DFT results

1. cubic PdH (palladium hydride) (space group Fm-3m), +0.8% equibiaxial strain in (001): WC D(E) averaged from about 0.2 eV below to about 0.2 eV above EF 0.236 states/eV per atom, ⟨vF⟩ 7.677 10⁵ m/s, strain energy 0.428 meV per atom, mean in-plane stress (negative in compression) 0.967 GPa
2. monoclinic Ta2TiVC4 (space group C2/m), +2.4% axial strain along [010] at fixed cross-section: PBEsol D(E) averaged from about 0.2 eV below to about 0.2 eV above EF 0.425 states/eV per atom, strain energy 10.06 meV per atom, tension-positive uniaxial stress 13.34 GPa
3. tetragonal ScGeInTe4 (space group I-4m2): rev-vdW-DF2 D(E) averaged from about 0.2 eV below to about 0.2 eV above EF 0.395 states/eV per atom
4. rhombohedral AlCu (space group R-3m), -0.5% equibiaxial strain in (10-10): LDA D(E) averaged from about 0.2 eV below to about 0.2 eV above EF 0.315 states/eV per atom
5. tetragonal HgCuAs (space group P4/nmm), at p = 3 GPa: r2SCAN D(E) averaged from about 0.2 eV below to about 0.2 eV above EF 0.310 states/eV per atom
6. monoclinic NbVNi6 (space group C2/m), uniaxial [001] strain of +1%: vdW-DF-C09 D(E) averaged from about 0.2 eV below to about 0.2 eV above EF 0.536 states/eV per atom, strain energy 0.714 meV per atom, tension-positive uniaxial stress 1.833 GPa
7. delta-niobium nitride, in the unit cell of ZrN: PBEsol D(E) averaged from about 0.2 eV below to about 0.2 eV above EF 0.530 states/eV per atom, ⟨vF⟩ 7.591 10⁵ m/s, G_VRH 100.9 GPa, isotropic Young's modulus in the Voigt–Reuss–Hill (VRH) scheme 258.0 GPa, elastic stiffness constant C11 406.3 GPa, elastic stiffness constant C12 88.46 GPa [experimental value: unstrained NbN (Fm-3m): shear modulus = 165 GPa (Voigt average of elastic constants measured by neutron scattering), C11 = 608 GPa (295 K, neutron scattering), C12 = 134 GPa (295 K, neutron scattering); unstrained NbN (cubic, Fm-3m): Young's modulus = 360 GPa (298 K)]
8. Cu2NF (space group P-4m2): PBE+D3(BJ) D(E) averaged from about 0.2 eV below to about 0.2 eV above EF 0.325 states/eV per atom, ⟨vF⟩ 3.480 10⁵ m/s
9. TaW3CN3 (space group Cm): PBEsol D(E) averaged from about 0.2 eV below to about 0.2 eV above EF 0.493 states/eV per atom
10. KNaInHg (space group P4/nmm), on the lattice of SrNaInHg: PBE D(E) averaged from about 0.2 eV below to about 0.2 eV above EF 0.643 states/eV per atom
11. tetragonal TiZrN2 (space group P4/mmm): AM05 D(E) averaged from about 0.2 eV below to about 0.2 eV above EF 0.402 states/eV per atom, ⟨vF⟩ 7.543 10⁵ m/s
12. CrNi3 (space group R-3m): PBE D(E) averaged from about 0.2 eV below to about 0.2 eV above EF 1.516 states/eV per atom, ⟨vF⟩ 2.427 10⁵ m/s, spin polarisation near the Fermi level -27.46 %, highest spin moment of any atom 0.437 Bohr magnetons
13. rhombohedral KVSe2 (space group R3m): PBEsol D(E) averaged from about 0.2 eV below to about 0.2 eV above EF 1.069 states/eV per atom, ⟨vF⟩ 0.937 10⁵ m/s, spin polarisation near the Fermi level 100 %, highest spin moment of any atom 1.863 Bohr magnetons
14. β-dichromium nitride, -0.75% equibiaxial strain in (0001): PW91 D(E) averaged from about 0.2 eV below to about 0.2 eV above EF 1.048 states/eV per atom
15. Pb2SbNbO6 (space group P4/mmm): PBEsol D(E) averaged from about 0.2 eV below to about 0.2 eV above EF 0.224 states/eV per atom
16. tetragonal Co2ZrSi2 (space group I4/mmm): PBEsol D(E) averaged from about 0.2 eV below to about 0.2 eV above EF 0.510 states/eV per atom